DFT results

Calculations on a neutral missing zinc atom (site 4 of 5) in La2Zn7Ga in P-4m2, #115 (30-atom cell, from the pure elements) with SevenNet-0 (machine-learned potential) yield a formation energy of 0.69 eV.
In experiments on undoped Ni2Mo3O8 (polar hexagonal A2Mo3O8 (kamiokite type), P63mc), the band gap is 1.7 eV (single crystal, optical transmittance). With HSE06, we obtain for aluminum replacing nickel (4-fold site) in Ni2Mo3O8 in P63mc, #186 (1 in 4) a computed widest gap near the Fermi level of 1.737 eV, a computed gap between filled and empty levels of 0.623 eV and a largest spin moment on one atom of 1.759 μB.
Calculations on ReFeP in Pnma, #62 with GGA-PBEsol yield a lowest optical phonon at the zone centre (negative if imaginary) of 120.5 cm⁻¹.
Calculations on gallium replacing germanium in Zr5GeSb3 in P63/mcm, #193 (1 in 4) with optPBE-vdW (remark: doubtful: it includes the strain energy of another functional's geometry) yield a substitution energy of 0.13 eV.
Calculations on Mg12PdIn3 in P4/mmm, #123 with vdW-DF-C09 yield a density of states within about 0.4 eV of the Fermi level of 0.409 states/eV per atom.
Calculations on Ca2AlGa7 in C222, #21 with HSE06 (remark: doubtful: it includes the strain energy of another functional's geometry) yield a formation energy of -0.37 eV/atom.
With GGA-PBEsol, we obtain for the (10-10) surface of Ti2CuAl3 in P63/mmc (13.3 Å film) a computed band gap of 0.00 eV.
Calculations on CsHgTlCl6 in P312 with r²SCAN yield a lattice constant a of 6.866 Å, a lattice constant c of 7.816 Å, a density of 3.905 g/cm³, a mean distance to the nearest neighbour of 2.720 Å and a shortest distance between two atoms of 2.615 Å.
With r2SCAN-L, we obtain for Pd3Se in Cmcm, #63 a computed band gap of 0.00 eV.
Calculations on a (100)-oriented surface of FrLiHgSe2 in I-4m2, #119 (6.6 Å film) with TASK yield a computed band gap of 1.58 eV.
With r2SCAN+rVV10, we obtain for Ti3Cu2O in P4132, #213 a density of states within about 0.4 eV of the Fermi level of 0.905 states/eV per atom.
Calculations on Hf2Ta2C3 in C2/m, #12 with SCAN+rVV10 (remark: doubtful: it includes the strain energy of another functional's geometry) yield a formation energy of -0.87 eV/atom.
Calculations on a (010)-oriented surface of YAu6Al in C2/m, #12 (8.6 Å film) with GGA-PBEsol yield a work function of 4.69 eV.
With SOGGA, we obtain for a (010)-oriented surface of ScTeSe in Cmcm, #63 (7.2 Å film) a density of states within about 0.2 eV of the Fermi level of 1.522 states/eV per atom.
With HSE06, we obtain for a (11-20)-oriented surface of VPdS2 in P-6m2, #187 (6.1 Å film) a work function of 4.90 eV.
Calculations on Y substituting for Sc in ScCuZrSe4 in Imma (1 in 4) with HISS yield a computed widest gap near the Fermi level of 0.966 eV and a computed gap between filled and empty levels of 0.966 eV.
Calculations on a (100)-oriented surface of U2TlSe6 in Immm, #71 (7.8 Å film) with LDA yield a work function of 4.04 eV.
Calculations on a (101)-oriented surface of AgCu3 in P4/nmm, #129 (8.0 Å film) with r²SCAN yield a work function of 4.38 eV.
With LDA, we obtain for a neutral missing nickel atom in CoPtNiSi6 in P3m1, #156 (36-atom cell) a density of states within about 0.4 eV of the Fermi level of 0.254 states/eV per atom.
With vdW-DF2, we obtain for Fe substituting for Pd in Pd3Se8 in R-3 (1 in 9) (remark: doubtful: it includes the strain energy of another functional's geometry) a substitution energy of 0.03 eV.
With HSEsol, we obtain for a (110)-oriented surface of V3AsN in Cmcm, #63 (5.9 Å film) a density of states within about 0.2 eV of the Fermi level of 0.520 states/eV per atom.
Calculations on La8As4Sb3P in I4/mmm, #139 with GGA-PBEsol yield a volume of 30.2 Å³/atom.
With LAK, we obtain for a neutral missing zinc atom in Mg4Zn3O7 in R3, #146 (28-atom cell) a computed widest gap near the Fermi level of 3.816 eV and a computed gap between filled and empty levels of 0.000 eV.
Calculations on MgNb2Rh3 in P4/mmm, #123 with BEEF-vdW (remark: doubtful: it includes the strain energy of another functional's geometry) yield a formation energy of -0.45 eV/atom.
Experimentally, bulk CsCu5Se3 (Pmma) has a band gap of 1.4 eV (optical absorption). With HSE06, we obtain for a (100)-oriented surface of CsCu5Se3 in Pmma, #51 (5.0 Å film) a computed band gap of 1.27 eV.
With r2SCAN+rVV10, we obtain for MnAuAg in I4mm, #107 a formation energy of -0.18 eV/atom.
With GGA-PBEsol, we obtain for germanium replacing bismuth in Sr3Bi2 in P-3m1, #164 (1 in 12) (remark: doubtful: the k-mesh, or the interpolation on it, may be too coarse) a net spin moment of the cell of 0.222 μB and a largest spin moment on one atom of 0.085 μB.
With r2SCAN+SOC, we obtain for niobium replacing hafnium in HfCoSi in Pnma, #62 (1 in 8) a density of states within about 0.4 eV of the Fermi level of 0.620 states/eV per atom.
Calculations on Mg2PdAu4Zn in P4/mmm with GGA-PBEsol yield a density of states within about 0.4 eV of the Fermi level of 0.303 states/eV per atom.
Calculations on a neutral missing gallium atom (site 2 of 2) in LiAgGa2S4 in I-4, #82 (32-atom cell) with r²SCAN yield a net spin moment of the cell of 2.999 μB and a largest spin moment on one atom of 0.320 μB.
Calculations on a neutral Pt vacancy in Ba3PtO4 in I4/mmm (32-atom cell) with HSE06 yield a computed widest gap near the Fermi level of 2.179 eV, a computed gap between filled and empty levels of 0.614 eV, a net spin moment of the cell of 2 μB and a largest spin moment on one atom of 0.534 μB.
In experiments on Sc2O3 (cubic, Ia-3), the band gap is 6.0 eV. Calculations on Gd2S3-type Sc2O3 in Pnma, #62 with r²SCAN yield a computed band gap of 2.88 eV.